Simulation summary

ordered HgBr0.5I0.5 (P4_2cm) (using the Au2BrI cell parameters) was studied in rVV10, where its density of states within about 0.2 eV of the Fermi level equals 0.982 states/eV per atom.

Fr2RbBiH6 (Fm-3m) was studied in HSE06, where its formation energy equals 0.06 eV per atom.

Ag2ZnSn (I-4m2) was studied in SOGGA11, where its volume equals 19.8 Å³ per atom.

La2NiCuGe2 (P-6m2) was studied in LAK, where its density of states within about 0.2 eV of the Fermi level equals 0.604 states/eV per atom.

Within PBEsol, AgMg2AlSe4 (I-42m) is found to have a lowest optical phonon at the zone centre (negative if imaginary) of 42.53 cm⁻¹, a mean electronic relative permittivity of 5.849, a mean lattice thermal conductivity at 300 K of 2.440 W/(m K), a lattice thermal conductivity across the c axis at 300 K of 2.472 W/(m K), a lattice thermal conductivity along the c axis at 300 K of 2.376 W/(m K) and a mean lattice thermal conductivity at 300 K with a single isotope of each element of 2.466 W/(m K).

Within r2SCAN, NbReMo2Se8 (Pmm2) (-1.5% biaxial strain in the (010) plane) is found to have a computed band gap of 0.00 eV.

Au2SiS3 (Cc) was studied in PBEsol, where its hole mass (harmonic mean over directions) equals 0.572 m_e, its shear modulus (Hill average) equals 13.46 GPa, its Young's modulus (Hill average) equals 32.93 GPa, its Poisson's ratio (Hill average) equals 0.223, its longitudinal speed of sound in a polycrystal equals 2.342 km/s and its transverse speed of sound in a polycrystal equals 1.398 km/s.

MoNiGe (Pnma) was studied in LDA, where its computed band gap equals 0.00 eV.

Within B1WC, diarsenic triselenide (P-3m1) is found to have a computed band gap of 1.03 eV. When As2Se3 (amorphous) is measured, the optical gap is 1.8 eV (bulk glass).

KIBr2 (R-3m) was studied in PBEsol+D4, where its mean electron effective mass equals 0.69 electron masses.

SnTiO3 (P21/m) (+1.2% biaxial strain in the (010) plane) was studied in DSH, where its computed band gap equals 3.78 eV. Experimentally, unstrained SnTiO3 (R-3) has a band gap of 1.82 eV (powder, diffuse reflectance).

Within MS2, antifluorite magnesium methanide is found to have a volume of 13.2 Å³ per atom.

Within r2SCAN, Ag2NiGeS4 (I-4) is found to have a net magnetic moment of 0.25 μB per atom.

Within r2SCAN, L12 NiAu3 (Pm-3m) (remark: doubtful) is found to have a mean Fermi velocity of 4.420 10⁵ m/s.

Within PBEsol, Sc3NiCu2 (Cmmm) (under an applied pressure of 6 GPa) is found to have a lowest optical phonon at the zone centre (negative if imaginary) of 46.56 cm⁻¹.

AlSiS (R-3m) was studied in rev-vdW-DF2, where its volume equals 21.5 Å³ per atom.

Within LDA, SnCdTe2 (P3m1) (-1.5% (0001) biaxial strain) is found to have an energy relative to the unstrained cell of 2.745 meV/atom and a mean in-plane stress, positive in tension of -0.812 GPa.

Within HSE06, Ca4Mg2BiAsSb2 (Pm) is found to have a mean electron effective mass of 0.30 electron masses.

Al4PAs2Sb (P-4m2) was studied in PET-OMAD-S (machine-learned potential), where its elastic constant C44 equals 44.99 GPa, its Poisson's ratio (Hill average) equals 0.278, its Vickers hardness (empirical estimate) equals 5.120 GPa, its longitudinal speed of sound in a polycrystal equals 5.536 km/s, its transverse speed of sound in a polycrystal equals 3.068 km/s and its elastic Debye temperature equals 354.5 K.

PbHgTeSe (Cm) was studied in HSE06 (remark: doubtful), where its mean electron effective mass equals 0.26 electron masses.

W2Pt (I4/mcm) was studied in AM05 (remark: without LO-TO splitting), where its highest zone-center phonon frequency equals 283 cm⁻¹.

Within PBEsol, SrCaPt3Zn (R3m) (uniaxial [1-100] strain of -1.5%) is found to have a volume of 18.5 Å³ per atom.

Within PET-OMat-S (machine-learned potential), MgZn2SbS4 (I-42m) is found to have a lowest optical phonon at the zone centre (negative if imaginary) of -146.1 cm⁻¹.

Cs2SrCd2S4 (C2/m) was studied in revTPSS (remark: doubtful: it includes the strain energy of another functional's geometry), where its formation energy equals -1.22 eV per atom.